When CaFeP₂Ru (#119) (in the SrRuFeP₂ lattice) is calculated with DFT-LDA, the electronic DOS in a window of about ±0.2 eV centered on the Fermi energy is 0.489 states/eV per atom.

When 1T-chromium disulfide is calculated with rev-vdW-DF2, the electronic DOS in a window of about ±0.2 eV centered on the Fermi energy is 0.675 states/eV per atom, the mean Fermi velocity ⟨vF⟩ is 2.688 10⁵ m/s, the spin polarization ratio near the Fermi energy is 85.61 % and the maximum local spin moment is 2.300 Bohr magnetons.

When CoMnNi₂ (#12) is calculated with DFT (PBEsol), the electronic DOS in a window of about ±0.2 eV centered on the Fermi energy is 1.352 states/eV per atom, the mean Fermi velocity ⟨vF⟩ is 2.334 10⁵ m/s, the spin polarization ratio near the Fermi energy is -1.89 % and the maximum local spin moment is 2.458 Bohr magnetons.

When hcp titanium is calculated with r2SCAN meta-GGA, the electronic DOS in a window of about ±0.2 eV centered on the Fermi energy is 0.938 states/eV per atom and the mean Fermi velocity ⟨vF⟩ is 2.971 10⁵ m/s.

When Au₆LuY (#25) is calculated with optB86b-vdW, the electronic DOS in a window of about ±0.2 eV centered on the Fermi energy is 0.332 states/eV per atom.

When lanthanum ferrite (#167) is calculated with AM05, the electronic DOS in a window of about ±0.2 eV centered on the Fermi energy is 0.562 states/eV per atom, the spin polarization ratio near the Fermi energy is -61.31 % and the maximum local spin moment is 2.650 Bohr magnetons. As measured, LaFeO3 (Pnma) has an ordered moment of 4.65 μB (for Fe, 43 K, neutron powder diffraction).

When CuSn2Bi (P21/m) is calculated with DFT (PBEsol), the electronic DOS in a window of about ±0.2 eV centered on the Fermi energy is 0.504 states/eV per atom.

We ran DFT-LDA on Co₄PtTi (#216) (-1% isotropic strain within the (111) plane) and found that its electronic DOS in a window of about ±0.2 eV centered on the Fermi energy is 1.656 states/eV per atom, its spin polarization ratio near the Fermi energy is -58.13 %, its maximum local spin moment is 1.202 Bohr magnetons, its MCA energy (positive for easy-axis anisotropy) is 0.051 meV per atom, its Ku is 0.726 MJ/m³ and its atomic orbital magnetic moment (most magnetic element) is 0.032 Bohr magnetons.

When CLaRu₂Zn₂ (#123) is calculated with r²SCAN+rVV10, the electronic DOS in a window of about ±0.2 eV centered on the Fermi energy is 0.453 states/eV per atom.

When B₂DyFe₃ (#191) is calculated with HSE06 hybrid DFT (remark: doubtful), the electronic DOS in a window of about ±0.2 eV centered on the Fermi energy is 0.268 states/eV per atom.

We ran HISS on FeNi2Ga (P4/mmm) and found that its electronic DOS in a window of about ±0.2 eV centered on the Fermi energy is 0.208 states/eV per atom, its spin polarization ratio near the Fermi energy is 11.91 % and its maximum local spin moment is 3.241 Bohr magnetons.

We ran vdW-DF2 on MoRuCo (P63/mmc) and found that its electronic DOS in a window of about ±0.2 eV centered on the Fermi energy is 0.834 states/eV per atom.